First-principles data

Task: estimate the HSE06 result for Co3Ni2 (P4/mmm) (+0.75% biaxial strain in the (110) plane).
Answer: calculated electronic band gap 0.00 eV

Q: What does PBEsol give for Ni3Ag5 (Cmmm) (spins alternating (100) planes)?
A: The average volume per atom is 14.3 Å³ per atom.

Q: What does HSE06 give for Cd8Mg2SeSTe8 (P1) (at 1.5 GPa)?
A: The calculated smallest valence-to-conduction band gap at the same k-point is 1.798 eV.

Q: What does vdW-DF2 give for HfIrSi (Pnma)?
A: The E_form is -0.85 eV per atom.

Q: What does HSE06 give for CrV2MoO6 (R3) (remark: doubtful)?
A: The magnetic moment per atom is 0.00 Bohr magnetons per atom.

Q: What does PET-OMat-S (machine-learned potential) give for GaB2As3 (P63mc)?
A: The average volume per atom is 16.9 Å³ per atom.

Task: estimate the r2SCAN result for LaYO2Te (I4mm) (-0.8% biaxial strain in the (001) plane).
Answer: directional harmonic mean hole mass ⟨1/mh*⟩⁻¹ 0.489 m0, E(ε) − E(0) 1.574 meV per atom and ⟨σ∥⟩ (tension positive) -1.533 GPa

Task: estimate the Tersoff (force field) result for Si (C2/m).
Answer: average volume per atom 21.8 Å³ per atom
Experimentally, Si (Fd-3m) has a volume of 20.02 Å³/atom (diffraction).

Task: estimate the PBEsol result for Hf2CoN2 (I4/mmm).
Answer: average volume per atom 11.3 Å³ per atom

Task: estimate the r2SCAN result for MnN (I4/mmm).
Answer: density of states within about 0.4 eV of the Fermi energy 0.299 states/eV per atom, isotropic shear modulus μ (Hill approximation) 129.5 GPa, VRH Young's modulus 319.5 GPa, maximum spin magnetic moment on a single atom 3.611 Bohr magnetons, Voigt-Reuss-Hill Poisson ratio ν_VRH 0.234 and polycrystalline longitudinal sound velocity 7.745 km s⁻¹
Experimentally, MnN (theta-MnN, tetragonally distorted NaCl type, I4/mmm) has an ordered moment of 3.3 μB (for Mn, 300 K, neutron powder diffraction).

Task: estimate the PBEsol+D3(BJ) result for SrSnO3 (Imma) (+1.2% uniaxial strain along [010]).
Answer: effective mass of electrons 0.35 m0

Q: What does PET-OMAD-S (machine-learned potential) give for SrCuGe3 (I4mm)?
A: The C44 is 33.73 GPa, the Voigt-Reuss-Hill Poisson ratio ν_VRH is 0.325, the polycrystalline longitudinal sound velocity is 4.033 km s⁻¹, the aggregate shear-wave velocity VS is 2.053 km s⁻¹ and the Debye temperature from elastic constants is 254.3 K.

Q: What does HSE03 give for FeCoPd4Ni10 (C2/m) (-1% uniaxial strain along [010])?
A: The density of states within about 0.4 eV of the Fermi energy is 0.400 states/eV per atom, the spin polarisation of the electronic states near the Fermi level is -47.01 % and the maximum spin magnetic moment on a single atom is 3.355 Bohr magnetons.

Q: What does MACE-MPA-0 (machine-learned potential) give for Co4N (Pm-3m)?
A: The bulk modulus B is 211 GPa.

Task: estimate the r2SCAN+D3(BJ) result for ordered BiSbS0.5Te2.5 (R3m) (-1% uniaxial strain along [11-20]).
Answer: effective mass of electrons 0.25 m0

Q: What does PBEsol give for CrPt4 (P-1) (-2.4% biaxial strain in the (100) plane)?
A: The longest Pt–neighbour distance in the first coordination sphere is 2.831 Å and the lattice strain perpendicular to the (100) planes is 2.590 %.

Task: estimate the HSE06 result for ordered NbFeRuAl0.75Ga0.25 (P-43m).
Answer: calculated electronic band gap 0.82 eV

Task: estimate the PET-OMat-S (machine-learned potential) result for In5N2As3 (R3m).
Answer: isotropic shear modulus μ (Hill approximation) 25.04 GPa, VRH Young's modulus 66.10 GPa, C11 91.22 GPa, C12 42.90 GPa, C13 40.27 GPa and C33 125.6 GPa

Task: estimate the GW (G₀W₀@PBE) result for LiNO3 (R-3c).
Answer: calculated smallest valence-to-conduction band gap at the same k-point 7.182 eV

Task: estimate the BEEF-vdW result for Ag2CuPO4 (P1).
Answer: E_form -1.16 eV per atom

Task: estimate the PET-OMat-S (machine-learned potential) result for GaNbO4 (C2/m) (+1.5% uniaxial strain along [100]).
Answer: average volume per atom 13.1 Å³ per atom
Measurements on unstrained GaNbO4 (C2) find a volume of 12.59 Å³/atom (diffraction).

Q: What does SevenNet-l3i5 (machine-learned potential) give for Hf4Fe3Rh (Pmmm)?
A: The bulk modulus B is 178 GPa.

Task: estimate the r2SCAN result for In4Sn4Bi3Sb (P-43m) (at 1 GPa) (remark: doubtful).
Answer: density of states within about 0.4 eV of the Fermi energy 0.315 states/eV per atom

Q: What does PBEsol give for Pt2PN3 (P21)?
A: The average volume per atom is 10.8 Å³ per atom.

Q: What does r2SCAN give for HfNb2Mo (Immm)?
A: The average volume per atom is 18.2 Å³ per atom.

Q: What does LDA give for 1T-PdTe2 (+3% biaxial strain in the (10-10) plane)?
A: The density of states within about 0.2 eV of the Fermi energy is 0.495 states/eV per atom, the mean carrier speed at the Fermi energy is 6.320 10⁵ m/s, the E(ε) − E(0) is 13.20 meV per atom and the ⟨σ∥⟩ (tension positive) is 2.933 GPa.

Q: What does PET-OMAD-S (machine-learned potential) give for PbZrN2 (R-3m)?
A: The average volume per atom is 14.5 Å³ per atom.

Q: What does DD-RSH-CAM give for C10H2F4O2S (P-1) (at 2 GPa)?
A: The calculated smallest valence-to-conduction band gap at the same k-point is 6.044 eV.

Q: What does LDA give for ordered MgTe0.2Se0.8 (Immm)?
A: The directional harmonic mean hole mass ⟨1/mh*⟩⁻¹ is 0.427 m0.

Task: estimate the HSE06+D3 result for C14H24Si2 (C2/m).
Answer: calculated electronic band gap 5.74 eV

Q: What does LDA give for alpha-B (R-3m) (+0.8% biaxial strain in the (11-20) plane) (remark: doubtful)?
A: The effective mass of electrons is 0.74 m0.
In the lab, unstrained B (β-rhombohedral, R-3m) shows an electron mass of 4.5 m_e.

Task: estimate the r2SCAN result for SrAg2Al2 (P4/nmm).
Answer: average volume per atom 22.0 Å³ per atom